First-principles data

formula, symmetry, system, lab value, method, remark, result
monoclinic NbTe2I2, "C2/m, #12", -, -, vdW-DF-cx, -, volume 32 Å³ per atom
cubic Rb2TaSbO6, "Fm-3m, #225", -, -, DFT (r2SCAN), -, formation energy -2.2 eV per atom
BeZrN2, P3m1, -, -, DFT (r2SCAN), -, formation energy -1.4 eV per atom
sulfur in Al28Ga20N48, -, -, -, HSE (32% exact exchange), -, energy over the unstrained binaries 11 meV per cation
cubic antiperovskite MgNi3C, -, compare: mixture, "band gap = 0 eV (a metal, no gap)", RPBE, -, band gap in RPBE 0.00 eV
SnO2, P-31m, -, SnO2 (P42/mnm): volume = 11.92 Å³/atom (diffraction), r2SCAN+rVV10, -, volume 12 Å³ per atom
"beryllium-doped c-BN with a doping level of 10^19.78 cm⁻³, grown in 10^−1 bar of hydrogen at 1700 °C (anion share 1) and post-annealed at 700 °C", -, -, -, VASP (PBEsol), "hydrogen from H2 or its compound with the anion, whichever gives it the lower chemical potential", acceptor level 0.174 eV
monoclinic BiSF(100) surface, "P21/m, #11", -, -, r2SCAN+rVV10, -, surface energy 0.4 J/m²
copper alloyed with 0.165% zirconium and having 75 nm grains with Σ5(310) boundaries, -, -, -, "PBE activation and segregation energies in a Korhonen-type stress, solute and void model", -, log10 of the lifetime in hours 6.36
Ir3Sn on Ir(111) at 150 °C and +1.2% strain, -, -, -, VASP (RPBE), -, lowest exchange energy with the second layer 0.91 eV; CO adsorption energy -1.42 eV; C-O stretch of atop CO 2038 cm⁻¹; CO coverage 0.28 ML
NaCa2Cu2Si2, Immm, -, -, DFT (r2SCAN), -, magnetic moment 0.0 μB per atom
hexagonal ZrTcP(11-21) surface, "P-62m, #189", -, -, RPBE, -, adsorption energy of H by RPBE -1.03 eV